- FrLuTe2 (space group P63/mmc, #194): HSE06 hybrid DFT E_f -1.5 eV per atom
- MgPd2O3 (space group C2/m, #12), on the lattice of MgNi2O3: PBEsol+DMFT maximum dynamically screened moment of a d shell in the paramagnetic state 0.478 μB, maximum instantaneous local moment of a d shell 1.220 μB, quasi-particle mass in units of the bare band mass 2.088
- Ca5Se4Te (space group I4/m), -1% biaxial strain in the (001) plane: r²SCAN+D3(BJ)-ATM (remark: without LO-TO splitting) highest phonon wavenumber at q = 0 (without LO–TO splitting) 236 1/cm
- BaCa2SeO6 (space group R-3, #148), +1% biaxial strain in the (0001) plane: HSE06 hybrid DFT calculated E_g^dir 4.870 eV, energy relative to the unstrained structure 2.102 meV atom⁻¹, average of the two in-plane principal stresses (tension taken as positive) 2.334 GPa
- VAlB (space group Cmcm, #63): CHGNet 0.3.0 (machine-learned potential) average volume per atom 11 A^3/atom
- LiYAl4 (space group P-3m1, #164): vdW-DF3-opt2 calculated bandgap energy 0.0 eV
- Pb4SnTe5 (space group Immm): DFT (PBEsol) (remark: doubtful) hole effective mass m_h* harmonically averaged over directions 0.077 m0
- NbAl2 (space group P2/m, #10): PET-MAD-S 1.6 (machine-learned potential) E_f -0.3 eV per atom
- ScFe2In (space group Fm-3m): WC total magnetic moment per atom 0.8 μB per atom
- KInS (space group Pnma, #62): r2SCAN meta-GGA (remark: without LO-TO splitting) highest phonon wavenumber at q = 0 (without LO–TO splitting) 226 1/cm
- MoHf2C3 (space group P3m1, #156): r2SCAN meta-GGA softest optical mode frequency at q = 0 (negative if unstable) 59.90 1/cm
- Ca4SSe3 (space group Cmmm, #65), -1.2% biaxial strain in the (001) plane: r2SCAN meta-GGA a 8.212 Å, lattice parameter b 11.61 Å, unit cell dimension c 4.185 Å, density 3.573 g cm⁻³, mean nearest-neighbour distance 2.892 Å, minimum first-shell coordination distance d_min of Ca 2.865 Å
- MgCd4Te5 (space group R3m, #160): SG4 electron effective mass 0.08 m0
- Rb2LiAlF6 (space group P-3m1, #164): DFT (PBEsol) E_f -3.2 eV per atom
- Nb4Au (space group C2/m, #12): mBEEF density of states N(E) averaged over approximately E_F ± 0.2 eV 0.846 states/eV per atom
- Al2GeS (space group I-42d, #122): SevenNet-l3i5 (machine-learned potential) E_f -0.4 eV per atom
- Y2PtP (space group Amm2): r2SCAN meta-GGA resistivity ρ at 300 K 29 micro-ohm cm
- RbLiI2 (space group Cmcm, #63): PET-MAD-S 1.6 (machine-learned potential) E_f -1.7 eV per atom
- CaPtCu2 (space group R3m, #160): PET-OMat-S (machine-learned potential) VRH shear modulus G 26.60 GPa, VRH-averaged elastic modulus E 69.43 GPa, stiffness matrix element C11 143.9 GPa, stiffness matrix element C12 56.43 GPa, stiffness matrix element C13 17.64 GPa, stiffness matrix element C33 89.99 GPa
- Ag5In (space group P-62m, #189): DFT (PBEsol) average volume per atom 17 A^3/atom
- MgTe (space group P42/mnm, #136), at 0.5 GPa: SCAN+rVV10 average volume per atom 34 A^3/atom; vs experiment: MgTe (P63mc) at ambient pressure: volume = 33.00 Å³/atom (diffraction)
- BaZnGaSi2 (space group I-4m2, #119): r2SCAN meta-GGA E_f -0.3 eV per atom
- Mg2AuAg (space group P4/mmm): r2SCAN meta-GGA resistivity ρ at 300 K 5 micro-ohm cm
- Ta2Ti2CN3 (space group Pm, #6), on the lattice of Ta2W2CN3: r2SCAN meta-GGA total magnetic moment per atom 0.3 μB per atom
- VWRhPt (space group Pmmm), +3% shear strain between [100] and [001]: HSE06 hybrid DFT density of states N(E) averaged over approximately E_F ± 0.2 eV 0.385 states/eV per atom, average v_F 7.346 10⁵ m/s, energy relative to the unstrained structure 7.367 meV atom⁻¹, tangential stress 5.554 GPa
- CsCl-type NiAl, +4.5% shear strain between [001] and [110]: MVS density of states N(E) averaged over approximately E_F ± 0.2 eV 0.406 states/eV per atom, average v_F 7.115 10⁵ m/s
- RbFeSe2 (space group C2/c, #15), -0.8% biaxial strain in the (010) plane: r2SCAN meta-GGA average volume per atom 30 A^3/atom
- Cu2ThSb2 (space group P-3m1): DFT (PBEsol) density of states N(E) averaged over approximately E_F ± 0.2 eV 0.159 states/eV per atom, VRH shear modulus G 17.82 GPa, VRH-averaged elastic modulus E 50.03 GPa, stiffness matrix element C11 171.9 GPa, stiffness matrix element C12 64.33 GPa, stiffness matrix element C13 47.64 GPa
- Ag2Pd3Zn (space group P4/mmm): DFT (PBEsol) (remark: without LO-TO splitting) highest phonon wavenumber at q = 0 (without LO–TO splitting) 227 1/cm
- TiS2 (space group P63mc, #186): DFT-LDA (remark: without LO-TO splitting) highest phonon wavenumber at q = 0 (without LO–TO splitting) 405 1/cm
- Mo3Se3S2Te (space group P1, #1): rVV10 E_f -0.5 eV per atom
- In3Al2P3As2 (space group Imm2, #44), +2% biaxial strain in the (001) plane, other dimensions held: HSE06 hybrid DFT (remark: without LO-TO splitting) highest phonon wavenumber at q = 0 (without LO–TO splitting) 402 1/cm